majindeite (Mg2Mo3O8): theory against experiment

Volume: calculated: r²SCAN+U+rVV10 10.88 Å³/atom; r²SCANh 10.85 Å³/atom; r²SCAN+U 10.97 Å³/atom; DFT-HSE06 10.86 Å³/atom; r²SCAN+rVV10 10.85 Å³/atom; DFT-r2SCAN 10.94 Å³/atom; PBE0 10.86 Å³/atom | lab: 10.93 Å³/atom (293 K, diffraction)
Lattice constant c: calculated: DFT-r2SCAN 10.34 Å | lab: 9.877 Å (293 K, diffraction)
Lattice constant a: calculated: DFT-r2SCAN 5.752 Å | lab: 5.763 Å (293 K, diffraction)